Compound & Symmetry & System & Method & Remark & Result & lab value \\
\hline
Ti$_{3}$Se$_{5}$Te & No. 156 & fixed Zr$_{3}$Se$_{5}$Te cell & BEEF-vdW & - & calculated band gap 0.00 eV & - \\
Ga$_{2}$InAsSb$_{2}$ & No. 156 & -4.5% biaxial strain parallel to (10-10) & HISS & - & atomic volume 26.7 Å^3/atom & - \\
BiAsO4 & I41/a & - & DFT-LDA & - & atomic volume 12.3 Å^3/atom & volume = 12.58 Å³/atom (diffraction) \\
ordered ZnSiP$_{0.5}$As$_{1.5}$ & No. 5 & +3% biaxial strain parallel to (001) & GW (G₀W₀@r2SCAN) & - & calculated lowest direct bandgap 1.745 eV & - \\
Sr$_{5}$OSe$_{4}$ & No. 139 & at 1 GPa & hybrid DFT (HSE06) & without LO-TO splitting & highest Γ-point phonon frequency 339 cm⁻¹ & - \\
BiInO$_{4}$ & No. 65 & - & HISS & - & atomic volume 12.9 Å^3/atom & - \\
Y$_{4}$SbP$_{2}$Se & No. 10 & - & DFT (r2SCAN) & - & density of states N(E) averaged over approximately E$_{F}$ ± 0.2 eV 0.239 states/eV per atom & - \\
AlGaZnS$_{2}$O$_{2}$ & No. 5 & -2% biaxial strain parallel to (001) & hybrid DFT (HSE06) & - & calculated band gap 2.50 eV & - \\
Ir$_{2}$Mg & No. 227 & - & MACE-MPA-0 (machine-learned potential) & - & longitudinal acoustic velocity (polycrystalline average) 4.271 km/s; S-wave velocity of the polycrystalline material 2.042 km/s; elastic Debye temperature θ$_{D}$ 269.4 K & - \\
Tl$_{2}$HSBr & No. 11 & -2% axial strain in the [100] direction & DFT (r2SCAN) & without LO-TO splitting & highest Γ-point phonon frequency 2619 cm⁻¹ & - \\
InSn & P63/mmc & - & LDA (VWN) & - & calculated band gap 0.00 eV & InSn (phase not stated): band gap = 0 eV (a metal, no gap) \\
CsZn2 & Imma & - & DFT (PBEsol) & - & enthalpy of formation 0.19 eV/atom & - \\
wurtzite MgTe & P63mc & - & QSGW & - & calculated lowest direct bandgap 4.430 eV & band gap = 3.49 eV (β, wurtzite, direct) \\
Mo3S2SeTe3 & Cm & at 6 GPa & rVV10 & without LO-TO splitting & highest Γ-point phonon frequency 395 cm⁻¹ & - \\
BiSrBS$_{4}$ & No. 12 & - & DFT (r2SCAN) & without LO-TO splitting & highest Γ-point phonon frequency 903 cm⁻¹ & - \\
SnAg$_{2}$MgSe$_{4}$ & No. 82 & - & DFT (r2SCAN) & - & atomic volume 27.4 Å^3/atom & - \\
Sr$_{2}$OI$_{2}$ & No. 72 & +2% biaxial strain parallel to (100) & r2SCAN+D4 & - & atomic volume 32.0 Å^3/atom & unstrained Sr2OI2 (Ibam): volume = 31.09 Å³/atom (173 K, diffraction) \\
PtLiF$_{6}$ & No. 148 & - & r2SCAN+D3(BJ)+SOC & - & atomic volume 12.2 Å^3/atom & - \\
Pt$_{3}$S$_{2}$Se$_{4}$ & No. 8 & - & PET-OMAD-S (machine-learned potential) & doubtful: it includes the strain energy of another functional's geometry & enthalpy of formation -0.41 eV/atom & - \\
BS & R3m & - & hybrid DFT (HSE06) & - & calculated lowest direct bandgap 4.247 eV & - \\
Ag3LuBr6 & R3 & - & SevenNet-l3i5 (machine-learned potential) & - & enthalpy of formation -1.03 eV/atom & - \\
delafossite CoPtO$_{2}$ & - & - & DFT (r2SCAN) & - & atomic volume 10.2 Å^3/atom & - \\
hcp Ni & P63/mmc & - & HSE12 & - & lowest optical phonon frequency at Γ (imaginary shown as negative) 136.6 cm⁻¹ & - \\
HfScP$_{2}$ & No. 123 & - & SevenNet-0 (machine-learned potential) & - & G$_{VRH}$ 53.88 GPa; E$_{Hill}$ 141.4 GPa; elastic constant C$_{11}$ 195.9 GPa; elastic constant C$_{12}$ 134.6 GPa; elastic constant C$_{13}$ 50.02 GPa; elastic constant C$_{33}$ 268.0 GPa & - \\
chalcopyrite MgSiAs2 & I-42d & - & r2SCAN+D3(BJ)-ATM & - & atomic volume 23.1 Å^3/atom & - \\
Zn$_{5}$PdNi & No. 123 & - & MACE-MPA-0 (machine-learned potential) & doubtful: it relaxed to a cell whose proportions differ from the given one's by over 8% & atomic volume 14.8 Å^3/atom & - \\
NiRu3Cu8 & P-3m1 & on the lattice of Co3NiCu8 & DFT (PBEsol) & - & lowest optical phonon frequency at Γ (imaginary shown as negative) 115.4 cm⁻¹ & - \\
Pb$_{7}$S$_{2}$Se$_{2}$Te$_{3}$ & No. 12 & - & DFT-LDA & - & enthalpy of formation -0.48 eV/atom & - \\
Ru$_{2}$MoHf$_{3}$ & No. 123 & - & SCAN & - & enthalpy of formation -0.62 eV/atom & - \\
Pd$_{2}$V & No. 71 & -1.6% axial strain in the [001] direction & MEAM (force field) & - & strain energy 2.400 meV atom⁻¹; σ$_{uniaxial}$ (tensile > 0) -3.465 GPa & - \\
ZrHfO & No. 156 & - & DFT (r2SCAN) & - & atomic volume 15.7 Å^3/atom & - \\
SrYAgSe3 & Cmcm & - & DFT (r2SCAN) & - & atomic volume 25.8 Å^3/atom & - \\